Simulation summary

crystal & symmetry & method & remark & result & experiment \\
\hline
rhombohedral Sc2ZnO4 & R3m & SevenNet-l3i5 (machine-learned potential) & - & elastic constant C44 53.93 GPa; Poisson's ratio (Hill average) 0.333; longitudinal speed of sound in a polycrystal 7.359 km/s; transverse speed of sound in a polycrystal 3.682 km/s; elastic Debye temperature 528.4 K & - \\
trigonal In2Ga3AsN6 & P3m1 & PET-OMAD-S (machine-learned potential) & - & elastic constant C44 50.63 GPa; Poisson's ratio (Hill average) 0.356; longitudinal speed of sound in a polycrystal 5.686 km/s; transverse speed of sound in a polycrystal 2.688 km/s; elastic Debye temperature 380.6 K & - \\
Mg2STe & R3m & PET-OMat-S (machine-learned potential) & - & elastic constant C44 10.30 GPa; Poisson's ratio (Hill average) 0.355; longitudinal speed of sound in a polycrystal 4.447 km/s; transverse speed of sound in a polycrystal 2.110 km/s; elastic Debye temperature 231.7 K & - \\
tetragonal CoAg3Cu2 & P4mm & EAM (force field) & - & elastic constant C44 60.68 GPa & - \\
rhombohedral Be3CdS2Se2 & R3m & PET-OMat-S (machine-learned potential) & - & elastic constant C44 31.01 GPa & - \\
trigonal Al2AsBi & P3m1 & PET-OMat-S (machine-learned potential) & - & elastic constant C44 23.32 GPa; Poisson's ratio (Hill average) 0.270; longitudinal speed of sound in a polycrystal 4.094 km/s; transverse speed of sound in a polycrystal 2.298 km/s; elastic Debye temperature 249.9 K & - \\
rhombohedral Sc4In2AlN7 & R3m & PET-OMat-S (machine-learned potential) & - & elastic constant C44 96.92 GPa; Poisson's ratio (Hill average) 0.251; longitudinal speed of sound in a polycrystal 7.844 km/s; transverse speed of sound in a polycrystal 4.521 km/s; elastic Debye temperature 661.9 K & - \\
tetragonal Sr3ZrRuO7 & I4mm & SevenNet-l3i5 (machine-learned potential) & - & elastic constant C44 53.34 GPa; Poisson's ratio (Hill average) 0.290; longitudinal speed of sound in a polycrystal 6.405 km/s; transverse speed of sound in a polycrystal 3.481 km/s; elastic Debye temperature 473.3 K & - \\
rhombohedral ordered Zn0.5Hg0.5S0.75Se0.25 & R3m & Stillinger-Weber (force field) & - & elastic constant C44 24.94 GPa; Poisson's ratio (Hill average) 0.340; longitudinal speed of sound in a polycrystal 4.275 km/s; transverse speed of sound in a polycrystal 2.107 km/s; elastic Debye temperature 247.2 K & - \\
LiBiO2 & R-3m & PBE+D3(BJ) & doubtful: the cell is unstable against strain in DFT & elastic constant C44 26.68 GPa & - \\
hexagonal NaLaPt10 & P6/mmm & PET-OMat-S (machine-learned potential) & - & elastic constant C44 72.60 GPa & - \\
Sn3C2Ge & I-4m2 & PET-OMat-S (machine-learned potential) & - & elastic constant C44 53.72 GPa & - \\
tetragonal RuNiSi4 & P4/mmm & MACE-MPA-0 (machine-learned potential) & doubtful: it relaxed to a cell whose proportions differ from the given one's by over 8% & elastic constant C44 39.35 GPa; Poisson's ratio (Hill average) 0.423; longitudinal speed of sound in a polycrystal 6.230 km/s; transverse speed of sound in a polycrystal 2.269 km/s; elastic Debye temperature 315.6 K & - \\
NiBr2 & P-3m1 & rev-vdW-DF2 & - & elastic constant C44 6.46 GPa; largest spin moment on one atom 1.346 μB; Poisson's ratio (Hill average) 0.271 & NiBr2 (CdCl2 type, R-3m): ordered moment 2 μB (for Ni) \\
trigonal Al3AsSb2 & P3m1 & PET-OMat-S (machine-learned potential) & - & elastic constant C44 27.16 GPa; Poisson's ratio (Hill average) 0.258; Vickers hardness (empirical estimate) 4.593 GPa; longitudinal speed of sound in a polycrystal 4.858 km/s; transverse speed of sound in a polycrystal 2.773 km/s; elastic Debye temperature 302.4 K & - \\
Co2Ni3Si10 & R-3m & SevenNet-l3i5 (machine-learned potential) & - & elastic constant C44 23.67 GPa & - \\
Cs2SnPCl & P-6m2 & PET-OMat-S (machine-learned potential) & - & elastic constant C44 3.35 GPa; Poisson's ratio (Hill average) 0.390 & - \\
rhombohedral thallium(III) oxide & R-3c & DFT-PBE & doubtful & elastic constant C44 26.66 GPa; Poisson's ratio (Hill average) 0.367; longitudinal speed of sound in a polycrystal 3.883 km/s; transverse speed of sound in a polycrystal 1.781 km/s; elastic Debye temperature 241.9 K & - \\
hexagonal Gd2Au2GaSb & P-6m2 & SevenNet-0 (machine-learned potential) & - & elastic constant C44 18.43 GPa & - \\
rhombohedral Ta2NbW2C5 & R-3m & PET-MAD-S 1.6 (machine-learned potential) & - & elastic constant C44 194.9 GPa; Poisson's ratio (Hill average) 0.282; longitudinal speed of sound in a polycrystal 5.895 km/s; transverse speed of sound in a polycrystal 3.250 km/s; elastic Debye temperature 487.2 K & - \\
SnSi5C6 & P31m & PET-OMat-S (machine-learned potential) & - & elastic constant C44 134.7 GPa; Poisson's ratio (Hill average) 0.175; Vickers hardness (empirical estimate) 24.00 GPa; longitudinal speed of sound in a polycrystal 9.988 km/s; transverse speed of sound in a polycrystal 6.268 km/s; elastic Debye temperature 914.8 K & - \\
trigonal selenium & P3121 & PET-OMat-S (machine-learned potential) & - & elastic constant C44 10.90 GPa; Poisson's ratio (Hill average) 0.203; longitudinal speed of sound in a polycrystal 1.951 km/s; transverse speed of sound in a polycrystal 1.191 km/s; elastic Debye temperature 126.3 K & C44 18.3 GPa (single crystal), Poisson's ratio 0.27, longitudinal speed of sound 3350 m/s, or 3.35 km/s (293 K), Debye temperature 150 K (hexagonal); Se (amorphous): transverse speed of sound 0.96 km/s (290 K) \\
MgCd3Se2Te2 & P3m1 & PET-OMat-S (machine-learned potential) & - & elastic constant C44 12.01 GPa & - \\
rhombohedral antimony telluride & R-3m & revPBE+D3 & - & elastic constant C44 23.13 GPa & - \\